## Fe4B3 (space group C2/c)
PET-OMat-S (machine-learned potential) results
ΔE_f: -0.31 eV per atom

## ZrSiO4 (zirconium(IV) silicate) (space group P4/nbm), +1.5% shear strain between [100] and [001]
r²SCAN results
average nearest-neighbor distance ⟨d_NN⟩: 1.750 angstrom
minimum first-shell distance around Si: 1.659 angstrom
d_max from Si to its first coordination shell: 1.663 angstrom

## stishovite (SiO2) (space group P42/mnm)
DFT-LDA results
calculated E_g (direct): 5.391 eV
expt.: optical gap 8.75 eV (single crystal, 290 K, optical absorption threshold)

## NbReS4, free-standing 2D crystal, +0.8% biaxial strain in its plane
GGA-PBE results
ionisation energy: 5.66 eV

## B-diniobium pentoxide, +0.8% uniaxial strain along [010]
GGA-PBE results
hole eff. mass (directional harmonic avg.): 3.701 mₑ

## rock-salt lead monotelluride
GGA-PBE results
V/N: 35.8 Å³ per atom
expt.: volume 33.90 Å³/atom (diffraction)

## ordered Hf0.5Zr0.5O2 (space group Pmmn)
revTPSS results
m_e*: 0.90 mₑ

## ZrHf2TiO8 (space group C222)
GGA-PBE results
ΔE_f: -3.40 eV per atom